[PBEsol] D022 tantalum trialuminide [I4/mmm]: V/N = 15.6 Å³ per atom [experiment: volume 15.75 Å³/atom (293 K, diffraction)]
[PET-OMAD-S (machine-learned potential)] rock-salt PbTe [Fm-3m]: V/N = 33.4 Å³ per atom [experiment: volume 33.36 Å³/atom (120 K, diffraction)]
[r²SCAN] face-centered cubic aluminium, -1% uniaxial strain along [001]: V/N = 15.8 Å³ per atom [experiment: unstrained Al (Fm-3m): volume 16.60 Å³/atom (diffraction)]
[PBEsol] AlB2-type titanium diboride [P6/mmm]: V/N = 8.4 Å³ per atom [experiment: volume 8.55 Å³/atom (diffraction)]
[r²SCAN] B3 aluminum monophosphide: V/N = 20.6 Å³ per atom
[Tersoff (force field)] wurtzite zinc monoxide, +3.6% biaxial strain in the (0001) plane: V/N = 12.2 Å³ per atom [experiment: unstrained ZnO (P63mc): volume 11.90 Å³/atom (293 K, diffraction)]
[PBE] Ta₂NbC₃ [I4/mmm]: V/N = 11.2 Å³ per atom
[PET-OMAD-S (machine-learned potential)] BeZnSe₂ [R3m], +1% biaxial strain in the (0001) plane: V/N = 19.9 Å³ per atom